Computed values

Q: What does DFT-r2SCAN give for Sc2SSe2 (Immm, no. 71) (under biaxial strain of +1.5% in the (001) plane)?
A: The unit-cell parameter a is 3.794 Å, the b-axis lattice constant is 5.484 Å, the cell length c is 11.42 Å, the ρ is 3.913 g/cm3, the average distance from each atom to its closest neighbor is 2.642 Å and the shortest bond length from S to its first coordination sphere is 2.617 Å.

Task: estimate the DFT-r2SCAN result for BaAs2P (C2/m, no. 12).
Answer: unit-cell parameter a 11.89 Å, b-axis lattice constant 7.992 Å, cell length c 4.983 Å, ρ 4.855 g/cm3, average distance from each atom to its closest neighbor 2.538 Å and β (conventional cell) 113.1 deg

Q: What does DFT-r2SCAN give for Ru3Zn2Si (P2/m, no. 10)?
A: The unit-cell parameter a is 4.215 Å, the b-axis lattice constant is 2.919 Å, the cell length c is 6.699 Å, the ρ is 9.808 g/cm3, the average distance from each atom to its closest neighbor is 2.500 Å and the mean separation ⟨d⟩ between silicon and its 8 closest neighbors is 2.495 Å.

Task: estimate the DFT-PBEsol result for NaBaYWO6 (F-43m, no. 216).
Answer: unit-cell parameter a 8.275 Å, ρ 6.203 g/cm3 and average distance from each atom to its closest neighbor 2.155 Å

Task: estimate the DFT-r2SCAN result for Y2CS (R3m) (-0.75% biaxial strain in the (11-20) plane).
Answer: unit-cell parameter a 3.664 Å, cell length c 19.45 Å, ρ 4.859 g/cm3, average distance from each atom to its closest neighbor 2.580 Å, shortest bond length from S to its first coordination sphere 2.824 Å and distance from sulfur to the furthest atom in its first coordination sphere 2.866 Å

Q: What does DFT-r2SCAN give for Zr2Ti3VO2 (Imm2)?
A: The unit-cell parameter a is 4.633 Å, the b-axis lattice constant is 5.965 Å, the cell length c is 8.323 Å, the ρ is 5.905 g/cm3, the average distance from each atom to its closest neighbor is 2.132 Å and the shortest bond length from Zr to its first coordination sphere is 2.316 Å.

Q: What does DFT-r2SCAN give for Ir5Pt (Cmmm)?
A: The unit-cell parameter a is 3.855 Å, the b-axis lattice constant is 11.61 Å, the cell length c is 3.855 Å, the ρ is 22.25 g/cm3, the average distance from each atom to its closest neighbor is 2.690 Å and the shortest bond length from Ir to its first coordination sphere is 2.663 Å.

Q: What does r2SCAN+rVV10 give for TlF (P4/nmm, no. 129) (under 1 GPa)?
A: The unit-cell parameter a is 3.609 Å, the cell length c is 6.027 Å, the ρ is 9.453 g/cm3, the average distance from each atom to its closest neighbor is 2.418 Å, the shortest bond length from F to its first coordination sphere is 2.418 Å and the distance from fluorine to the furthest atom in its first coordination sphere is 2.671 Å.
As measured, TlF (P4/nmm) at ambient pressure has a = 3.783, c = 6.123 Å (diffraction). As measured, TlF (Pbcm) at ambient pressure has a density of 8.2 g/cm³.

Task: estimate the DFT-r2SCAN result for Mg2ZnO3 (Immm, no. 71) (under 2 GPa).
Answer: unit-cell parameter a 2.978 Å, b-axis lattice constant 4.205 Å, cell length c 8.925 Å, ρ 4.813 g/cm3, average distance from each atom to its closest neighbor 2.088 Å and shortest bond length from Zn to its first coordination sphere 2.102 Å

Q: What does DFT-r2SCAN give for pyroxene-type BiGaO3 (under biaxial strain of +1.5% in the (010) plane)?
A: The unit-cell parameter a is 5.513 Å, the b-axis lattice constant is 5.075 Å, the cell length c is 10.12 Å, the ρ is 7.664 g/cm3, the average distance from each atom to its closest neighbor is 1.918 Å and the shortest bond length from Ga to its first coordination sphere is 1.850 Å.
In the lab, BiGaO3 (Pcca) shows a = 5.416, b = 5.133, c = 9.937 Å (time-of-flight neutron powder diffraction, on the paper's own axes).

Q: What does DFT-r2SCAN give for LaAu2Zn2 (Fmmm, no. 69)?
A: The unit-cell parameter a is 5.895 Å, the b-axis lattice constant is 5.898 Å, the cell length c is 12.00 Å, the ρ is 10.56 g/cm3, the average distance from each atom to its closest neighbor is 2.753 Å and the mean separation ⟨d⟩ between zinc and its 8 closest neighbors is 2.787 Å.

Task: estimate the DFT-r2SCAN result for Ba2AlTaO6 (Fm-3m, no. 225) (under 4 GPa).
Answer: unit-cell parameter a 7.917 Å, ρ 7.744 g/cm3, average distance from each atom to its closest neighbor 2.131 Å, shortest bond length from Ba to its first coordination sphere 2.799 Å, distance from barium to the furthest atom in its first coordination sphere 2.799 Å and volume change -2.115 %

Q: What does DFT-r2SCAN give for CaZnOS (P63mc) (-0.75% uniaxial strain along [11-20])?
A: The unit-cell parameter a is 3.749 Å, the cell length c is 11.36 Å, the ρ is 3.704 g/cm3, the average distance from each atom to its closest neighbor is 2.104 Å, the shortest bond length from O to its first coordination sphere is 1.897 Å and the distance from oxygen to the furthest atom in its first coordination sphere is 1.897 Å.
Experiment gives unstrained CaZnOS (hexagonal, P63mc) a = 3.757 Å and a density of 3.66 g/cm³ (calculated from lattice parameters).

Q: What does DFT-r2SCAN give for SrMgAu2Zn2 (P-3m1)?
A: The unit-cell parameter a is 4.493 Å, the cell length c is 7.230 Å, the ρ is 8.365 g/cm3 and the average distance from each atom to its closest neighbor is 2.784 Å.

Q: What does DFT-r2SCAN give for SrTa2S5O (Cm, no. 8)?
A: The unit-cell parameter a is 6.270 Å, the b-axis lattice constant is 10.26 Å, the cell length c is 6.288 Å, the ρ is 5.161 g/cm3, the average distance from each atom to its closest neighbor is 2.284 Å and the β (conventional cell) is 94.99 deg.

Task: estimate the DFT-PBEsol result for Nb2O5 (Fdd2, no. 43) (remark: doubtful).
Answer: unit-cell parameter a 11.37 Å and cell length c 5.456 Å